Q: What does PBEsol+DMFT give for Mg2CuN2 [C2/m]?
A: The largest lasting moment of a d shell in the paramagnet is 0.000 μB and the largest instantaneous moment of a d shell is 0.484 μB.

Q: What does TASK give for BaSrPb2O6 [I-42m]?
A: The hole mass (harmonic mean over directions) is 0.629 m_e.

Task: estimate the HSE result for half-Heusler MgNiSb.
Answer: density of states within about 0.2 eV of the Fermi level 0.376 states/eV per atom and mean Fermi velocity 8.612 10⁵ m/s

When Cs3Bi2Br9 (P-3m1) is measured, the band gap is 2.54 eV (undoped).
Q: What does HSE give for Cs3Bi2Br9 [P-3m1] (-1.5% biaxial strain in the (0001) plane)?
A: The calculated smallest direct gap is 3.345 eV, the energy relative to the unstrained cell is 0.999 meV/atom and the mean in-plane stress, positive in tension is -0.272 GPa.

Task: estimate the HSE result for hexagonal titanium arsenide [No. 187] (remark: without LO-TO splitting).
Answer: highest zone-center phonon 258 cm-1

Task: estimate the r²SCAN result for Pb3Hg2Se3Te2 [Cm] (remark: doubtful: this method may have relaxed the cell to another structure than the given one).
Answer: hole mass (harmonic mean over directions) 0.411 m_e

Task: estimate the BEEF-vdW result for TaNi6Cd [P4/mmm].
Answer: volume 12.9 Å³/atom

Q: What does GGA-PBEsol give for monoclinic Mg₄Pt₃AuGa₂ [No. 5] (+3% equibiaxial strain in (001)) (remark: without LO-TO splitting)?
A: The highest zone-center phonon is 279 cm-1.

Task: estimate the rev-vdW-DF2 result for hexagonal Au₅Al [No. 189].
Answer: density of states within about 0.2 eV of the Fermi level 0.299 states/eV per atom

Q: What does HSE give for cubic ZrNbMoPd [No. 216]?
A: The density of states within about 0.2 eV of the Fermi level is 0.693 states/eV per atom, the mean Fermi velocity is 4.181 10⁵ m/s, the shear modulus (Hill average) is 67.12 GPa, the Young's modulus (Hill average) is 180.0 GPa, the elastic constant C11 is 276.3 GPa and the elastic constant C12 is 144.7 GPa.

Task: estimate the GGA-PBEsol result for tetragonal CaCd₂ZnTe₄ [No. 82].
Answer: bulk modulus 38 GPa

Task: estimate the GGA-PBEsol result for trigonal ordered Cs₁.₅Li₀.₅Mo₀.₅W₀.₅O₄ [No. 156].
Answer: volume 20.2 Å³/atom

As measured, MgTe (P63mc) has a volume of 32.42 Å³/atom (diffraction).
Task: estimate the LDA result for MgTe [Pmmn].
Answer: volume 34.5 Å³/atom

Task: estimate the LDA result for tetragonal ordered ZnGe₀.₅Si₀.₅N₂ [No. 82].
Answer: electron effective mass 0.29 m_e

Q: What does r²SCAN give for CaMg2Au2 [I4/mmm]?
A: The density of states within about 0.2 eV of the Fermi level is 0.420 states/eV per atom.

Task: estimate the r²SCAN+rVV10 result for cubic ScTiMn₄ [No. 216] (remark: doubtful).
Answer: density of states within about 0.2 eV of the Fermi level 1.036 states/eV per atom, spin polarisation near the Fermi level -54.52 % and largest spin moment on one atom 3.476 μB

Q: What does GGA-PBEsol give for trigonal Ti₆N [No. 162]?
A: The density of states within about 0.2 eV of the Fermi level is 0.883 states/eV per atom.

Task: estimate the r²SCAN result for trigonal SrFeOsO₆ [No. 149].
Answer: volume 13.1 Å³/atom

Task: estimate the HSEsol result for cubic ScPdNi₄ [No. 216].
Answer: volume 12.2 Å³/atom

Task: estimate the MACE-MPA-0 (machine-learned potential) result for ZrTaP [P-62m].
Answer: shear modulus (Hill average) 98.22 GPa, Young's modulus (Hill average) 253.3 GPa, elastic constant C11 325.7 GPa, elastic constant C12 158.1 GPa, elastic constant C13 135.6 GPa and elastic constant C33 299.6 GPa

Q: What does HSE12s give for hexagonal MoCo₃ [No. 194] (lattice parameters set to MoRh₃ values)?
A: The magnetic moment is 1.89 μB/atom.

Q: What does PET-MAD-S 1.6 (machine-learned potential) give for rhombohedral CsScSeTe [No. 160]?
A: The volume is 32.6 Å³/atom.

Task: estimate the TASK result for tetragonal Si₂C₃ [No. 119] (P = 10 GPa).
Answer: calculated band gap 1.60 eV

Task: estimate the PBEsol+SOC result for tetragonal ordered Zn₀.₅Mg₀.₅S [No. 123].
Answer: calculated band gap 0.00 eV

Q: What does PET-MAD-S 1.6 (machine-learned potential) give for orthorhombic Ba₆SrCa₂Zn₃ [No. 35] (+1.5% equibiaxial strain in (001)) (remark: without LO-TO splitting)?
A: The highest zone-center phonon is 134 cm-1.

Task: estimate the LDA result for AuPt [Pmmn].
Answer: volume 15.6 Å³/atom

Task: estimate the PET-MAD-S 1.6 (machine-learned potential) result for orthorhombic ordered Mg₀.₈Zn₀.₂S₀.₈Te₀.₂ [No. 44] (remark: without LO-TO splitting).
Answer: highest zone-center phonon 390 cm-1

Q: What does r²SCAN give for tetragonal LiY₂AuO₂Te₂ [No. 115] (+1.6% [100] uniaxial strain) (remark: without LO-TO splitting)?
A: The highest zone-center phonon is 468 cm-1.

Q: What does HSE give for LiHfNO [Pmmn]?
A: The calculated band gap is 3.15 eV.

Q: What does GGA-PBEsol give for orthorhombic CsLi₂Sb [No. 38]?
A: The elastic Debye temperature is 166.8 K.

Q: What does GFN1-xTB (tight binding) give for tetragonal V₄TiC₄ [No. 87]?
A: The shear modulus (Hill average) is 91.06 GPa, the Young's modulus (Hill average) is 236.5 GPa, the elastic constant C11 is 335.5 GPa, the elastic constant C12 is 130.8 GPa, the elastic constant C13 is 119.0 GPa and the elastic constant C33 is 355.1 GPa.

Task: estimate the GGA-PBEsol result for Ge3Se [Cmcm].
Answer: density of states within about 0.2 eV of the Fermi level 0.428 states/eV per atom